Computed values

Pt (platinum) (space group Im-3m, no. 229)
functional: EAM (force field)
volume: 15.7 Å3/atom
experiment: Pt (Fm-3m): volume 15.08 Å³/atom (diffraction)

GaAl3N4 (space group P3m1, no. 156)
functional: PBEsol
lowest q = 0 optical phonon frequency ν_opt (minus sign if imaginary): 129.7 cm^-1

CrFCl2 (space group Immm, no. 71), (001) in-plane biaxial strain of +1%
functional: DD-r2SCANH
maximum atom-resolved spin moment: 2.957 μ_B

WSe2 (tungsten diselenide) (space group P-6m2, no. 187), (0001) in-plane biaxial strain of +3%
functional: HSE06+D3
calculated bandgap energy: 1.26 eV
experiment: unstrained WSe2 (2H, P63/mmc): band gap 1.2 eV (bulk, indirect)

ZnLaPTe (space group R-3m, no. 166)
functional: HSE06+D3(BJ)
calculated lowest direct bandgap: 0.592 eV

Hf2S3Te (space group P3m1, no. 156)
functional: r2SCAN+rVV10
density of electronic states g(E) within roughly 0.2 eV on either side of the Fermi level: 0.202 states/eV per atom

Sn3Cu3Ag4Ni2 (space group P3m1, no. 156)
functional: PBEsol
formation energy: 0.07 eV per atom

Ba2NiP2 (space group I4/mmm), at 2 GPa
functional: HSE06
net magnetization: 0.40 μB per atom

Al3Mn4Hf2 (space group P-3m1, no. 164), non-spin-polarized
functional: MS-B86bl
density of electronic states g(E) within roughly 0.4 eV on either side of the Fermi level: 1.298 states/eV per atom

WTi2SiC4 (space group P3m1)
functional: r2SCAN
formation energy: -0.08 eV per atom

ZnCdLa2P2O2 (space group P-4m2, no. 115), in the La2CdZnAs2O2 lattice
functional: MACE-MPA-0 (machine-learned potential)
elastic tensor component C44: 21.43 GPa
Hill-averaged Poisson ratio: 0.292
longitudinal sound velocity vl (polycrystalline): 4.139 km/s
polycrystalline transverse sound velocity: 2.243 km/s
θD from the mean sound velocity: 275.9 K

Sn2Ni3Co3 (space group Pm, no. 6)
functional: MACE-MPA-0 (machine-learned potential)
remark: without LO-TO splitting
highest Γ-point phonon frequency: 222 cm^-1

Mg2Ge3ZnS6 (space group P2/m), at 3 GPa
functional: PBEsol
volume: 17.3 Å3/atom

Ba2BiSbO6 (space group R-3)
functional: HSE06
volume: 15.6 Å3/atom
experiment: volume 15.66 Å³/atom (diffraction)

Mg2Hg2SSe3 (space group R3m)
functional: r2SCAN
formation energy: -0.86 eV per atom

Pd5MnLi4 (space group P4/mmm, no. 123)
functional: PBEsol
remark: not the ground state
incompressibility: 95 GPa

Ni2CuGa (space group P4/mmm)
functional: r2SCAN
formation energy: -0.26 eV per atom

C6H18Cl4P2Si (space group P2_1/c, no. 14), 2 GPa
functional: r2SCAN+D3(BJ)
volume: 9.8 Å3/atom
experiment: C6H18Cl4P2Si (P21/c) at ambient pressure: volume 11.17 Å³/atom (120 K, diffraction)

CN6O (space group Pnma, no. 62), 3 GPa
functional: r2SCAN+D3(BJ)
longest O–neighbour distance in the first coordination sphere: 1.216 angstrom
change in cell volume: -12.92 %

GaCoRuTa (space group F-43m, no. 216)
functional: PET-OMat-S (machine-learned potential)
volume: 14.2 Å3/atom

Li2CdSiTe4 (space group I-42m), -0.75% uniaxial strain along [001]
functional: HSE06
⟨ε⊥⟩: 0.221 %

Ti2CoNiSi2 (space group R3m)
functional: PBEsol
density of electronic states g(E) within roughly 0.2 eV on either side of the Fermi level: 0.669 states/eV per atom
shear modulus (VRH average): 44.44 GPa
Hill-averaged Young's modulus: 121.7 GPa
elastic tensor component C11: 227.5 GPa
elastic tensor component C12: 111.0 GPa
elastic tensor component C13: 128.0 GPa

Ga3Mn2 (space group P-3m1, no. 164), (0001) in-plane biaxial strain of -1.2%
functional: LDA
density of electronic states g(E) within roughly 0.2 eV on either side of the Fermi level: 0.555 states/eV per atom
spin polarization P close to the Fermi level: 25.33 %
maximum atom-resolved spin moment: 1.344 μ_B
magnetocrystalline anisotropy energy (positive for an easy axis): 0.012 meV per atom
magnetocrystalline anisotropy energy density (positive for an easy axis): 0.146 MJ/m³
atomic orbital magnetic moment (most magnetic element): 0.030 μ_B

MoNb10 (space group C2/m, no. 12), 4 GPa
functional: r2SCAN
longest Mo–neighbour distance in the first coordination sphere: 2.826 angstrom
change in cell volume: -2.093 %

In4PdNi3Sr4 (space group Pm, no. 6), (010) in-plane biaxial strain of +2%
functional: PBEsol
density of electronic states g(E) within roughly 0.4 eV on either side of the Fermi level: 0.607 states/eV per atom
⟨σ∥⟩ (tension positive): 1.215 GPa

Cd2GeSiN4 (space group I-42m, no. 121), (001) in-plane biaxial strain of +1.5%
functional: r2SCAN
conduction-band effective mass: 0.16 m0

SnGaLiSe4 (space group I-4, no. 82)
functional: GW (G0W0 from HSE06)
calculated lowest direct bandgap: 3.071 eV

Au3W (space group Pmmn, no. 59), uniaxial [010] strain of -0.75%
functional: OFR2
density of electronic states g(E) within roughly 0.2 eV on either side of the Fermi level: 1.082 states/eV per atom
ΔE vs. the undeformed cell: 0.424 meV per atom
axial stress under uniaxial loading (tensile positive): -1.023 GPa

FeMn2As (space group F-43m, no. 216)
functional: PBEsol
formation energy: -0.13 eV per atom

GaAlCa2N2 (space group Pmma, no. 51)
functional: r2SCAN
density: 3.546 g/cm³
mean nearest-neighbour distance: 2.027 angstrom

Ni2Au3Ca (space group P6/mmm, no. 191), in the BaAu3Ni2 lattice
functional: vdW-DF-cx
net magnetization: 0.00 μB per atom

Mo2W2S5Te3 (space group P3m1)
functional: HSE06+D3(BJ)
calculated bandgap energy: 0.36 eV